Calculated properties

[HSE06 hybrid DFT] LaN3Y2 [P61, hexagonal]: calculated smallest direct gap = 1.90 eV, calculated energy gap including spin-orbit interaction = 1.91 eV
[r2SCAN meta-GGA] RbCaH3 [Pm-3m]: calculated smallest direct gap = 3.77 eV
[r²SCANh] C2N2Si3Zn [Pmn21, orthorhombic]: calculated smallest direct gap = 3.06 eV, density = 4.11 g/cm^3, decomposition energy ΔEd (compound minus competing phases) = 161 meV/atom
[r2SCAN meta-GGA] Tl2Ga2SeS3 [C2/c]: calculated smallest direct gap = 2.03 eV
[HSE06 hybrid DFT] Ca3(PO4)2 (tricalcium phosphate) [P21/c, monoclinic]: calculated smallest direct gap = 6.61 eV
[HSE06 hybrid DFT] Na2Ge2O5 (sodium digermanate) [P21/c, monoclinic]: calculated smallest direct gap = 4.93 eV, calculated energy gap including spin-orbit interaction = 4.93 eV
[HSE06 hybrid DFT] FeNbO4 (iron(III) niobate) [Cc, monoclinic]: calculated smallest direct gap = 3.47 eV, density = 5.31 g/cm^3, decomposition energy ΔEd (compound minus competing phases) = 51 meV/atom [expt.: FeNbO4 (alloy, Pbcn): band gap = 2.08 eV (photoelectrochemical spectral response)]
[HSE06 hybrid DFT] BaSe5Si2 [I-42d, tetragonal]: calculated smallest direct gap = 3.02 eV, calculated energy gap including spin-orbit interaction = 2.99 eV
[HSE06 hybrid DFT] Be4CuISeTe3 [P1, triclinic]: calculated smallest direct gap = 3.01 eV, density = 5.14 g/cm^3, decomposition energy ΔEd (compound minus competing phases) = 78 meV/atom
[HSE06 hybrid DFT] Ba2O7SrTi2 [I4/mmm, tetragonal]: calculated smallest direct gap = 3.60 eV, calculated energy gap including spin-orbit interaction = 3.45 eV
[r²SCAN+rVV10] Hg2IK [Cmcm, orthorhombic]: calculated smallest direct gap = 1.79 eV
[HSE06 hybrid DFT] SiSe2 (silicon diselenide) [I-42d, tetragonal]: calculated smallest direct gap = 3.78 eV, calculated energy gap including spin-orbit interaction = 3.74 eV, density = 1.24 g/cm^3, decomposition energy ΔEd (compound minus competing phases) = 8 meV/atom [expt.: SiSe2 (phase not stated): band gap = 2.4 eV, density = 3.665 g/cm³]
[HSE06 hybrid DFT] InLaS4Sr [Pnma, orthorhombic]: calculated smallest direct gap = 2.61 eV, calculated energy gap including spin-orbit interaction = 2.56 eV
[HSE06+D3] BaIn2SiSe2S4 [Fdd2]: calculated smallest direct gap = 3.48 eV, calculated energy gap including spin-orbit interaction = 3.44 eV, density = 3.81 g/cm^3, decomposition energy ΔEd (compound minus competing phases) = 83 meV/atom
[HSE06 hybrid DFT] YInO3 [Pnma]: calculated smallest direct gap = 4.30 eV, density = 6.49 g/cm^3, decomposition energy ΔEd (compound minus competing phases) = 57 meV/atom
[HSE06 hybrid DFT] O7Sb2Zr2 [C2/c, monoclinic]: calculated smallest direct gap = 3.07 eV
[HSE06 hybrid DFT] Ba2Ca3Cs2H8S2 [I4/mmm, tetragonal]: calculated smallest direct gap = 3.53 eV, calculated energy gap including spin-orbit interaction = 3.45 eV
[HSE06 hybrid DFT] LaTe2 (lanthanum ditelluride) [C2/m, monoclinic]: calculated smallest direct gap = 1.24 eV, calculated energy gap including spin-orbit interaction = 0.71 eV
[HSE06 hybrid DFT] NpO6V2 [C2/m, monoclinic]: calculated smallest direct gap = 2.82 eV, density = 6.65 g/cm^3, decomposition energy ΔEd (compound minus competing phases) = -2 meV/atom
[r²SCANh] chalcopyrite AgInSe2 [I-42d]: calculated smallest direct gap = 0.97 eV, calculated energy gap including spin-orbit interaction = 0.92 eV, density = 5.65 g/cm^3, decomposition energy ΔEd (compound minus competing phases) = -41 meV/atom [expt.: band gap = 1.18 eV, band gap = 1.2 eV (polycrystal, 295 K, optical transmittance), density = 5.81 g/cm³ (chalcopyrite, X-ray)]
[HSE06 hybrid DFT] Mg3N6Sc4 [R-3m, rhombohedral]: calculated smallest direct gap = 2.01 eV
[HSE06 hybrid DFT] BiCdIO2 [P4mm, tetragonal]: calculated smallest direct gap = 3.03 eV [expt.: BiCdIO2 (alloy, I4/mmm): band gap = 2.52 eV (nanostructure, optical absorption edge)]
[r²SCAN+U] La4NiO8 [Cmmm, orthorhombic]: calculated smallest direct gap = 1.11 eV
[HSE06 hybrid DFT] AlFe2Ga5 [C2/m, monoclinic]: calculated smallest direct gap = 1.49 eV